Calculated properties

Cs2PdPt2O4 [C2/m] was studied in r²SCAN+rVV10, where its formation energy per atom equals -0.89 eV atom⁻¹. Within r²SCAN+rVV10, TlBi(AsO4)2 [C2] is found to have a total magnetic moment per atom of 0.00 μB per atom. Within our DFT code (PBE), Cu3In/Rh(111), 190 °C, 10000 Pa is found to have a minimum energy change for swapping with a second-layer atom of 0.26 eV, an activation energy of the reaction between O and H atoms of 0.96 eV and a log10 of the time to clean the surface in seconds of -0.03. GaP doped with zinc to a concentration of 4×10¹⁴ cm⁻³ at a strain of +0.15% was studied in VASP (PBEsol) (remark: the next with an even envelope), where its energy separation to the next level equals 7.35 meV. Within DFT (r2SCAN), Ba3In2O5Cl2 [I4/mmm] is found to have a D_calc of 5.79 g cm⁻³, an energy relative to competing phases of -4 meV per atom and a cohesive energy (E_coh) of 4.83 eV atom⁻¹. Li2AuSn [F-43m] was studied in DFT (r2SCAN), where its mean atomic volume equals 17.0 Å³ per atom. As measured, it has a volume of 16.68 Å³/atom (diffraction). Within DFT (r2SCAN), the (100) surface of CaAgSi [Pnma] is found to have a γ_surf of 0.97 J/m^2. LaCO [C2/m] (compare: mixture) was studied in PBEsol against the same mixture, where its PBEsol energy relative to the mixture of competing phases equals 103 meV per atom. Within VASP (PBEsol), ZnTe grown at 1000 °C (anion share 0.1) with P at a doping level of 10^17.9 cm⁻³ is found to have a log₁₀ of the valence-band hole concentration in cm⁻³ of 18.36, a base-10 logarithm of the compensating charge per cubic centimeter of 14.73, a log10 dopant solubility [cm^-3] of 20.41 and a μ − μ_sat of -1.13 eV. Cs2HfI6 [P-3m1] was studied in r²SCAN+rVV10, where its total magnetic moment per atom equals 0.00 μB per atom. InAlO3 [R3m] was studied in a hybrid's calculation of manganese's light (HSE06 ΔSCF on r²SCAN+U's structure, scaled to measurement), where its photon energy of the ²E_g → ⁴A_2g line of tetravalent manganese equals 1.98 eV. Within DFT (r2SCAN), KLaGeSe4 [P2_1] is found to have an optical dielectric constant calculated with r2SCAN of 5.35. HfNF [Fddd] was studied in DFT (r2SCAN), where its calculated energy band gap equals 3.30 eV. The (101) surface of CsBaAs [P4/nmm] was studied in r²SCAN+rVV10, where its γ_surf equals 0.36 J/m^2. DyNiOsSi2 [I-4m2] was studied in DFT (r2SCAN), where its D_calc equals 9.94 g cm⁻³, its energy relative to competing phases equals 12 meV per atom and its DOS at E_F equals 0.38 per eV per atom. Within DFT (r2SCAN), Pb5O4I2 [C2/m] is found to have an optical dielectric constant calculated with r2SCAN of 6.16. WS2 grown at 1100 °C (anion share 0.3) with Ta at a doping level of 10^20.55 cm⁻³ was studied in HSE06 defect energies with mass action, where its log₁₀ of the valence-band hole concentration in cm⁻³ equals 20.55 and its μ − μ_sat equals -0.146 eV. N substituting for O in Na2Pt2O3 [P4_12_12] was studied in r²SCAN, against HSE06's band edges, where its energy of the defect's acceptor level (E_VBM = 0) equals 0.70 eV and its distance of the deepest charge transition level from the closer band edge equals 0.70 eV. Within hybrid DFT (HSE06), NaAgSc2O4 [P-3m1] is found to have a calculated energy band gap of 4.19 eV. brizziite (NaSbO3) was studied in DFT (r2SCAN), where its total magnetic moment per atom equals 0.00 μB per atom. Within r²SCAN+rVV10, TlGaSi3As4 [C2/m] is found to have a mean atomic volume of 25.4 Å³ per atom. Sm6Cu16Al7 [Cm] was studied in DFT (r2SCAN), where its formation energy per atom equals -0.35 eV atom⁻¹. Within VASP (PBE), phosphorus in the (001) face of silicon at +2 percent strain with the arsenic chemical potential set to Δμ = −0.33 eV is found to have a surface free energy of 0.721 J/m^2, a potential for clearing of -0.836 eV, an avg. surface stress of 1.74 N/m and a separation from the nearest phase boundary of 0.50 eV. The (110) surface of Lu2PdAg [Fm-3m] was studied in RPBE (remark: relaxed again to a volume 9% larger than its try's), where its ΔE_O (RPBE) equals -2.31 eV.